DFT results

We ran DFT (PBEsol) on MgCdZn₄Se₂Te₄ (space group C222) (remark: without LO-TO splitting) and found that its top zone-centre optical mode is 287 cm^-1.
When MgAgAl₄ (space group C2/m) ((001)-plane biaxial strain: +2.4%, cell clamped out of plane) is calculated with DFT (PBEsol) (remark: without LO-TO splitting), the top zone-centre optical mode is 288 cm^-1.
We ran SevenNet-0 (machine-learned potential) on Nb2CuC (space group R-3m) (on the lattice of Nb2AuC) (remark: without LO-TO splitting) and found that its top zone-centre optical mode is 502 cm^-1.
When Ti₂Ni₃Al (space group P4/mmm) (fixed Ti₂Ru₃Al cell) is calculated with PET-OMat-S (machine-learned potential) (remark: without LO-TO splitting), the top zone-centre optical mode is 267 cm^-1.
When CdHg₂STe₂ (space group C222) is calculated with HSE06 hybrid DFT (remark: without LO-TO splitting), the top zone-centre optical mode is 218 cm^-1.
When Mg₂SnSiN₄ (space group I4̄2m) (uniaxial strain ∥ [100]: -1.5%) is calculated with r²SCAN+D3(BJ) (remark: without LO-TO splitting), the top zone-centre optical mode is 796 cm^-1.
When Au₂Ga₂SSe₃ (space group C2) is calculated with DFT (PBEsol) (remark: without LO-TO splitting), the top zone-centre optical mode is 327 cm^-1.
When MgRuGa (space group Pmmm) is calculated with optB88-vdW (remark: without LO-TO splitting), the top zone-centre optical mode is 314 cm^-1.
When MoGeSi (space group F222) is calculated with DFT (PBEsol) (remark: without LO-TO splitting), the top zone-centre optical mode is 362 cm^-1.
We ran MACE-MPA-0 (machine-learned potential) on TiAgNiAl (space group F-43m) (remark: without LO-TO splitting) and found that its top zone-centre optical mode is 257 cm^-1.
When unstrained ZrSiO4 (I41/a) is measured, the highest zone-centre phonon is 887 cm⁻¹ (298 K, Raman). When scheelite-type ZrSiO₄ ((001)-plane biaxial strain: +2.4%, cell clamped out of plane) is calculated with HSE06 hybrid DFT (remark: without LO-TO splitting), the top zone-centre optical mode is 834 cm^-1.
We ran PET-OMat-S (machine-learned potential) on MgYCo4 (space group F-43m) (remark: without LO-TO splitting) and found that its top zone-centre optical mode is 272 cm^-1.
We ran HSE06 hybrid DFT on Zr₂N₂O (space group I4/mmm) (remark: without LO-TO splitting) and found that its top zone-centre optical mode is 758 cm^-1.
We ran r2SCAN meta-GGA on Cu₂InAlSSe₃ (space group P1) (remark: without LO-TO splitting) and found that its top zone-centre optical mode is 403 cm^-1.
We ran r2SCAN meta-GGA on Al2AsSb (space group Pmn21) (remark: without LO-TO splitting) and found that its top zone-centre optical mode is 368 cm^-1.
When K₂SnBr₄ (space group C2/m) is calculated with optPBE-vdW (remark: doubtful: it relaxed to a cell whose proportions differ from the given one's by over 8%; without LO-TO splitting), the top zone-centre optical mode is 134 cm^-1.
When VCr₃B₂ (space group Fmm2) (uniaxial strain ∥ [001]: +1.6%) is calculated with HISS (remark: without LO-TO splitting), the top zone-centre optical mode is 734 cm^-1.
When YAlF₆ (space group Fm3̄m) is calculated with r2SCAN meta-GGA (remark: without LO-TO splitting), the top zone-centre optical mode is 660 cm^-1.
When ε-TiO (+4.5% biaxial strain parallel to (0001)) is calculated with PET-OMat-S (machine-learned potential) (remark: without LO-TO splitting), the top zone-centre optical mode is 511 cm^-1.
We ran MACE-MPA-0 (machine-learned potential) on ScSbO₄ (space group Cmmm) (remark: without LO-TO splitting) and found that its top zone-centre optical mode is 714 cm^-1.
When hexagonal YSi₂ (uniaxial ε_[0001] = +1.6%, ε_⊥ = 0) is calculated with DFT-LDA (remark: without LO-TO splitting), the top zone-centre optical mode is 424 cm^-1.
We ran DFT (PBEsol) on CuHg₂ScSe₄ (space group I4̄) (fixed CuHg₂AlSe₄ cell) (remark: without LO-TO splitting) and found that its top zone-centre optical mode is 294 cm^-1.
We ran PET-OMat-S (machine-learned potential) on Pb7Ge4Si (space group P3m1) (on the lattice of Sn7Ge4Si) (remark: without LO-TO splitting) and found that its top zone-centre optical mode is 262 cm^-1.
We ran SevenNet-l3i5 (machine-learned potential) on Rb₂MgCdF₆ (space group Fm3̄m) (remark: without LO-TO splitting) and found that its top zone-centre optical mode is 471 cm^-1.
When Pd₃Se₂ (space group R32) is calculated with HSEsol (remark: without LO-TO splitting), the top zone-centre optical mode is 232 cm^-1.
We ran GAM on ordered InAs₀.₈Sb₀.₂ (space group R3m) (remark: without LO-TO splitting) and found that its top zone-centre optical mode is 196 cm^-1.
We ran r2SCAN meta-GGA on BaMgAl (space group I4/mmm) (uniaxial strain ∥ [110]: +2%) (remark: without LO-TO splitting) and found that its top zone-centre optical mode is 288 cm^-1.
When rhombohedral MoB₂ (10 GPa) is calculated with PET-MAD-S 1.6 (machine-learned potential) (remark: without LO-TO splitting), the top zone-centre optical mode is 943 cm^-1.
When GaAl₄PSb₄ (space group R3m) (+3% biaxial strain parallel to (0001)) is calculated with DFT (PBEsol) (remark: without LO-TO splitting), the top zone-centre optical mode is 408 cm^-1.
When GaAs (P63mc) is measured, the highest zone-centre phonon is 267 cm⁻¹ (nanostructure, Raman scattering at room temperature). When WZ GaAs (under +4.5% shear between [0001] and [112̄0]) is calculated with r2SCAN meta-GGA (remark: without LO-TO splitting), the top zone-centre optical mode is 267 cm^-1.
When Na2PbZnF6 (space group Fm-3m) is calculated with r2SCAN meta-GGA (remark: without LO-TO splitting), the top zone-centre optical mode is 521 cm^-1.
We ran HSE06 hybrid DFT on ordered AlP₀.₅Sb₀.₅ (space group C2/m) (remark: without LO-TO splitting) and found that its top zone-centre optical mode is 318 cm^-1.